DFT results

Q: What does r²SCAN+D4 give for HfVI6 (hafnium vanadium iodide) [P-31m, No. 162]?
A: The net magnetic moment μ is 0.0 μ_B/atom.

Experiment gives MgSiO3 (Pnma) a volume of 8.12 Å³/atom (diffraction).
Q: What does r²SCAN+U give for bridgmanite (magnesium metasilicate)?
A: The atomic volume is 8 Å³/atom.

Q: What does r²SCAN give for LiCaSb (lithium calcium antimonide) [Pnma, No. 62]?
A: The G-modulus is 29 GPa and the Young's modulus is 70 GPa.

Q: What does r²SCAN+U give for V3BO6 [Pnma, No. 62]?
A: The calculated direct band gap is 0.65 eV.

Task: estimate the r²SCAN result for the Fe-Co compound Fe8Co [I4/mmm, No. 139].
Answer: net magnetic moment μ 2.6 μ_B/atom

Q: What does r²SCAN+rVV10 give for an AlIn2PS3(201) slab [Cm, No. 8] (remark: may be polar)?
A: The surface energy γ is 0.6 J m⁻².

Task: estimate the r²SCAN result for a cubic WNaO3(310) slab.
Answer: electron work function 3.9 eV

Q: What does r²SCAN give for a (01-11)-oriented surface of Fe-Ni compound Fe2Ni [P-3m1, No. 164]?
A: The electron work function is 4.8 eV.

Q: What does r²SCAN give for Sr2PtO3 (strontium platinum oxide) [Immm, No. 71]?
A: The net magnetic moment μ is 0.0 μ_B/atom.

Task: estimate the r²SCAN result for zinc orthoborate [C2/c, No. 15].
Answer: G-modulus 31 GPa and Young's modulus 85 GPa

Task: estimate the r²SCAN+rVV10 result for AlSrSi5O2N7 [P1, No. 1].
Answer: net magnetic moment μ 0.0 μ_B/atom

Q: What does r²SCAN give for the La-Co-Ag compound La2Co2Ag [P4/mbm, No. 127]?
A: The calculated density is 7.43 g/cm3, the energy above the lowest-energy combination of other phases is 166 meV/atom, the cohesive energy per atom is 4.01 eV/atom and the electronic DOS g(EF) is 0.79 per eV per atom.

Q: What does r²SCAN give for the Ca-Ni compound CaNi3 [R-3m, No. 166]?
A: The exothermicity of reaction with solid S is 4.503 eV per S atom and the relative mass increase Δm/m0 for the first S uptake step is 3.0 %.

Task: estimate the r²SCAN result for a (110)-oriented surface of La-Pd-Al compound LaPdAl3 [I4mm, No. 107].
Answer: electron work function 3.8 eV

Task: estimate the r²SCAN+U+rVV10 result for Ni2Te3O8 [C2/c, No. 15].
Answer: formation energy -1.2 eV/atom

As measured, OsB (P-6m2) has a bulk modulus of 431 GPa (powder).
Task: estimate the r²SCAN, Reuss's bound at 300 K result for OsB [P-6m2].
Answer: Reuss bulk modulus KR at 300 K (r2SCAN) 359.7 GPa